First-principles data

Task: estimate the PET-OMAD-S (machine-learned potential) result for Ta2Si (I4/mcm) (remark: without LO-TO splitting).
Answer: ω_max(Γ) 410 cm^-1

Q: What does PET-OMat-S (machine-learned potential) give for Hf2WPd (P4/mmm) (+4.5% uniaxial strain along [110]) (remark: without LO-TO splitting)?
A: The ω_max(Γ) is 171 cm^-1.

Q: What does PET-OMat-S (machine-learned potential) give for cubic Tl3TaSe4 (thallium tantalum selenide) (I-43m) (at the lattice parameters of Tl3TaS4) (remark: without LO-TO splitting)?
A: The ω_max(Γ) is 267 cm^-1.

Task: estimate the optB88-vdW result for 3R-TaS2 (R3m) (-3% uniaxial strain along [0001], other dimensions held) (remark: without LO-TO splitting).
Answer: ω_max(Γ) 405 cm^-1
Experimentally, unstrained TaS2 (2H, P63/mmc) has a highest zone-centre phonon of 400 cm⁻¹ (Raman spectroscopy).

Task: estimate the DFT (r2SCAN) result for tetragonal V2Sn (I4/mmm) (external pressure of 6 GPa) (remark: without LO-TO splitting).
Answer: ω_max(Γ) 286 cm^-1

Q: What does WC give for cubic Rb2MgZnF6 (Fm-3m) (remark: without LO-TO splitting)?
A: The ω_max(Γ) is 477 cm^-1.

Task: estimate the DFT-PBEsol result for orthorhombic RbNa2AuO2 (Pnnm) (remark: without LO-TO splitting).
Answer: ω_max(Γ) 606 cm^-1

Q: What does DFT (r2SCAN) give for trigonal MgCd3SeTe3 (P3m1) ([11-20] axis strained uniaxially by -1.5%) (remark: without LO-TO splitting)?
A: The ω_max(Γ) is 266 cm^-1.

Task: estimate the DFT-PBEsol result for orthorhombic LiZrNO (Pmmn) (remark: without LO-TO splitting).
Answer: ω_max(Γ) 593 cm^-1

Task: estimate the BEEF-vdW result for AgScS2 (P-4m2) (remark: without LO-TO splitting).
Answer: ω_max(Γ) 324 cm^-1

Q: What does hybrid DFT (HSE06) give for tetragonal Cd5OSe4 (I-4m2) (remark: without LO-TO splitting)?
A: The ω_max(Γ) is 323 cm^-1.

Task: estimate the DFT-PBEsol result for monoclinic CuPb2As3 (Cc) ((010) biaxial strain, ε = -1.5%) (remark: without LO-TO splitting).
Answer: ω_max(Γ) 254 cm^-1

Q: What does DFT (r2SCAN) give for hexagonal SrAgBi (P63mc) (remark: without LO-TO splitting)?
A: The ω_max(Γ) is 136 cm^-1.

Q: What does GFN1-xTB (tight binding) give for trigonal In2AlP2As (P3m1) (remark: without LO-TO splitting)?
A: The ω_max(Γ) is 408 cm^-1.

Task: estimate the hybrid DFT (HSE06) result for trigonal SrMgZn2Ge2 (P-3m1) ((0001) biaxial strain, ε = -1.6%) (remark: without LO-TO splitting).
Answer: ω_max(Γ) 242 cm^-1

Task: estimate the DFT (r2SCAN) result for orthorhombic NbVFe (Imma) ((010) biaxial strain, ε = -2.4%) (remark: without LO-TO splitting).
Answer: ω_max(Γ) 410 cm^-1

Q: What does DFT-PBEsol give for rhombohedral NaNbO2 (R3m) (remark: without LO-TO splitting)?
A: The ω_max(Γ) is 629 cm^-1.

Q: What does PET-MAD-S 1.6 (machine-learned potential) give for Zn2SnTe2Se2 (P2) (at 2 GPa) (remark: without LO-TO splitting)?
A: The ω_max(Γ) is 223 cm^-1.

Q: What does hybrid DFT (HSE06) give for tetragonal Nb3Ru4Ir (I4/mmm) (remark: without LO-TO splitting)?
A: The ω_max(Γ) is 214 cm^-1.

Task: estimate the DFT (r2SCAN) result for Be2SSe (P-4m2) (at 2 GPa) (remark: without LO-TO splitting).
Answer: ω_max(Γ) 645 cm^-1

Task: estimate the DFT (r2SCAN) result for orthorhombic ZrSc2Pt3Pd3In3 (Imm2) (remark: without LO-TO splitting).
Answer: ω_max(Γ) 223 cm^-1

Q: What does DFT-PBEsol give for rhombohedral Sc3O (R-3c) (remark: without LO-TO splitting)?
A: The ω_max(Γ) is 370 cm^-1.

Q: What does DFT (r2SCAN) give for orthorhombic Nb2PtAl3 (Cmmm) (remark: without LO-TO splitting)?
A: The ω_max(Γ) is 343 cm^-1.

Task: estimate the DFT-PBEsol result for orthorhombic GeSiC (Imm2) (remark: without LO-TO splitting).
Answer: ω_max(Γ) 670 cm^-1